DFT results

formula  space group  case  functional  result  observed
Al3Co4In3Mn2  I4/mmm, #139  -  DFT-PBEsol  transverse speed of sound in a polycrystal 2.876 km/s; elastic Debye temperature 401.5 K  -
CsCl-type AlRh  -  -  hybrid DFT (HSE06)  density of states within about 0.2 eV of the Fermi level 0.173 states/eV per atom; mean Fermi velocity 8.040 10⁵ m/s  -
Mg3N3Ta  Cmcm, #63  +2% biaxial strain in (100), no Poisson relaxation  DFT (r2SCAN)  computed smallest direct gap 0.167 eV  -
Ba4S2SeTe  Pmmm, #47  +1.5% uniaxial deformation along [001], cell otherwise fixed  r²SCAN0+SOC  computed smallest direct gap 3.365 eV  -
Ge2PbSi5  Cm, #8  -  DFT (r2SCAN)  density 4.490 g/cm³; mean distance to the nearest neighbour 2.397 Å; lattice constant a 13.31 Å; lattice constant b 4.001 Å; lattice constant c 6.948 Å; β of the conventional cell 99.75 °  -
Bi2CdSn  I-42d, #122  -  hybrid DFT (HSE06)  volume 38.1 Å³ per atom  -
AgCu4In  Cmmm, #65  -  hybrid DFT (HSE06)  volume 14.5 Å³ per atom  -
AgInSe2  Pmn2_1, #31  -  DFT-PBEsol  volume 27.5 Å³ per atom  AgInSe2 (I-42d): volume 27.27 Å³/atom (diffraction)